Calculated properties

* beta-Si3N4, input structure in space group P63/m: HSE06@PBE calculated smallest direct gap 6.037 eV; vs expt.: Si3N4 (cubic spinel, Fd-3m): band gap = 4.8 eV (powder, soft X-ray absorption and emission spectroscopy)
* S1 Se1 Sn1, ultrathin sheet: GGA-PBE lattice constant a 3.785 Å, mean distance to the nearest neighbour 2.657 Å, height between the outermost atoms 3.074 Å, shortest distance from Sn to its first shell of neighbours 2.627 Å, longest distance from Sn to its first shell of neighbours 2.718 Å